First-principles data

GGA-PBE gives N-site S (next to 3 Ge and 1 Si) in rhombohedral Ge3Si3N8 (R-3m, No. 166) (1 in 16) a lattice parameter along the a axis of 5.772 Å, a cell parameter along the c axis of 14.26 Å, a mean dopant-site bond length (CN = 4) of 2.209 Å and a per-atom volume change ΔV/V0 of 5.101 %. DFT-LDA gives tetragonal BaScO2F (P4/mmm, No. 123) a lattice parameter along the a axis of 4.106 Å, a cell parameter along the c axis of 4.084 Å, a calculated density of 5.627 g/cm^3, a nearest-neighbor distance averaged over all atoms of 2.217 Å and a mean Sc–neighbor distance (6 nearest neighbors) of 2.049 Å. r²SCAN predicts that monoclinic HfO2 (C2/m, No. 12) has a lattice parameter along the a axis of 13.07 Å, a b-axis length of 3.950 Å, a cell parameter along the c axis of 6.961 Å, a calculated density of 8.138 g/cm^3, a nearest-neighbor distance averaged over all atoms of 1.984 Å and a conventional unit-cell parameter β of 107.1 degrees. In the lab, HfO2 (tetragonal, P42/nmc) shows a density of 10.01 g/cm³ (high-temperature phase). GGA-PBE gives InScO3 (R32) a lattice parameter along the a axis of 5.465 Å and a cell parameter along the c axis of 14.66 Å. GGA-PBE gives orthorhombic KLaSn2O6 (Amm2, No. 38) a lattice parameter along the a axis of 8.266 Å, a b-axis length of 5.795 Å, a cell parameter along the c axis of 5.796 Å, a calculated density of 6.118 g/cm^3, a nearest-neighbor distance averaged over all atoms of 2.209 Å and a mean K–neighbor distance (12 nearest neighbors) of 3.044 Å. GGA-PBE predicts that a sheet of NbPtS4 has a lattice parameter along the a axis of 3.528 Å, a b-axis length of 6.036 Å, a nearest-neighbor distance averaged over all atoms of 2.435 Å, a thickness t measured between outermost atomic centres of 2.854 Å and a mean Pt–neighbor distance (6 nearest neighbors) of 2.429 Å. GGA-PBEsol predicts that hexagonal TaP (P-6m2, No. 187) has a lattice parameter along the a axis of 3.287 Å, a cell parameter along the c axis of 3.319 Å, a calculated density of 11.33 g/cm^3, a nearest-neighbor distance averaged over all atoms of 2.521 Å and a closest atom–atom distance of 2.521 Å. In the lab, TaP (NbAs type, I41md) shows a density of 10.9 g/cm³. GGA-PBEsol gives Li-site Ca (next to 4 Bi and 4 Li) in cubic Li3Bi (Fm-3m, No. 225) (1 in 24) a lattice parameter along the a axis of 6.766 Å, a mean dopant-site bond length (CN = 8) of 3.118 Å and a per-atom volume change ΔV/V0 of 5.242 %. GGA-PBE predicts that orthorhombic TiMo (Cmmm, No. 65) has a lattice parameter along the a axis of 3.174 Å, a b-axis length of 4.664 Å, a cell parameter along the c axis of 4.309 Å, a calculated density of 7.488 g/cm^3, a nearest-neighbor distance averaged over all atoms of 2.676 Å and a closest atom–atom distance of 2.676 Å. r²SCAN predicts that Sb-site Si in rhombohedral SrHfSb2 (R-3m, No. 166) (1 in 14) has a lattice parameter along the a axis of 4.271 Å, a cell parameter along the c axis of 22.60 Å, a mean dopant-site bond length (CN = 6) of 2.980 Å and a per-atom volume change ΔV/V0 of -1.165 %. GGA-PBEsol predicts that orthorhombic SiGe (Imm2, No. 44) has a lattice parameter along the a axis of 3.919 Å, a b-axis length of 12.92 Å, a cell parameter along the c axis of 6.765 Å, a calculated density of 3.905 g/cm^3, a nearest-neighbor distance averaged over all atoms of 2.376 Å and a smallest separation between two non-hydrogen atoms of 2.351 Å. GGA-PBEsol gives N-site C in rhombohedral MgGeN2 (R-3m, No. 166) (1 in 14) a lattice parameter along the a axis of 2.987 Å, a cell parameter along the c axis of 14.88 Å, a mean dopant-site bond length (CN = 6) of 2.146 Å and a per-atom volume change ΔV/V0 of 1.271 %. GGA-PBE gives Sr-site Bi in tetragonal SrTiO3 (P4/mmm, No. 123) (under +1% of biaxial strain in the (001) plane, 1 in 6) a lattice parameter along the a axis of 3.981 Å, a cell parameter along the c axis of 3.892 Å, a mean dopant-site bond length (CN = 12) of 2.768 Å and a per-atom volume change ΔV/V0 of -0.651 %. GGA-PBE predicts that Pb substituting for Al in B2 NiAl (Pm-3m) (1 in 16) has a lattice parameter along the a axis of 2.922 Å, a mean dopant-site bond length (CN = 8) of 2.635 Å and a per-atom volume change ΔV/V0 of 3.006 %. GGA-PBEsol predicts that cubic TiCo (Pm-3m, No. 221) (remark: not the ground state) has a lattice parameter along the a axis of 2.935 Å, a calculated density of 7.012 g/cm^3, a nearest-neighbor distance averaged over all atoms of 2.542 Å and a mean Ti–neighbor distance (8 nearest neighbors) of 2.542 Å. Measurements on TiCo (Pm-3m) find a = 2.986 Å (powder, X-ray diffraction). GGA-PBE predicts that Hf-site Ti in cubic BaHfAl4 (F-43m, No. 216) (1 in 4) has a lattice parameter along the a axis of 7.988 Å, a mean dopant-site bond length (CN = 16) of 3.358 Å and a per-atom volume change ΔV/V0 of 0.087 %. GGA-PBE gives S-site Br (next to 4 Hg) in trigonal Hg2ZnS2Se (P3m1, No. 156) (25% Br) a lattice parameter along the a axis of 4.168 Å, a cell parameter along the c axis of 10.92 Å, a mean dopant-site bond length (CN = 4) of 2.973 Å and a per-atom volume change ΔV/V0 of 6.013 %. GGA-PBE predicts that orthorhombic Pb2SSe (Pmmn, No. 59) has a lattice parameter along the a axis of 4.308 Å, a b-axis length of 6.130 Å, a cell parameter along the c axis of 8.625 Å, a calculated density of 7.662 g/cm^3, a nearest-neighbor distance averaged over all atoms of 3.016 Å and a closest atom–atom distance of 2.995 Å. GGA-PBEsol gives rhombohedral ScNbC2 (R-3m, No. 166) a lattice parameter along the a axis of 3.175 Å, a cell parameter along the c axis of 15.78 Å, a calculated density of 5.856 g/cm^3, a nearest-neighbor distance averaged over all atoms of 2.236 Å and a closest atom–atom distance of 2.216 Å. GGA-PBEsol gives rock-salt SnP a lattice parameter along the a axis of 5.512 Å. Measurements on it find a = 5.536 Å (NaCl type). GGA-PBEsol predicts that trigonal Zn6S5Se (P3m1, No. 156) has a lattice parameter along the a axis of 3.817 Å and a cell parameter along the c axis of 18.75 Å. GGA-PBE predicts that orthorhombic VFeB2 (Amm2, No. 38) has a lattice parameter along the a axis of 2.940 Å, a b-axis length of 3.005 Å, a cell parameter along the c axis of 7.800 Å, a calculated density of 6.187 g/cm^3, a nearest-neighbor distance averaged over all atoms of 1.988 Å and a closest atom–atom distance of 1.784 Å. r²SCAN gives O-site Cl (next to 1 Ga and 2 Ge) in monoclinic Ga2Al2GeO8 (C2/m, No. 12) (1 in 16) a lattice parameter along the a axis of 11.94 Å, a b-axis length of 2.997 Å, a cell parameter along the c axis of 9.559 Å, a mean dopant-site bond length (CN = 3) of 2.501 Å and a per-atom volume change ΔV/V0 of 4.437 %. GGA-PBE predicts that Cs-site Ba in rhombohedral CsCdF3 (R-3m, No. 166) (under +3% of biaxial strain in the (111) plane (on the ordered crystal's own axes), 1 in 8) has a lattice parameter along the a axis of 6.640 Å, a cell parameter along the c axis of 7.716 Å, a mean dopant-site bond length (CN = 12) of 3.024 Å and a per-atom volume change ΔV/V0 of 0.403 %.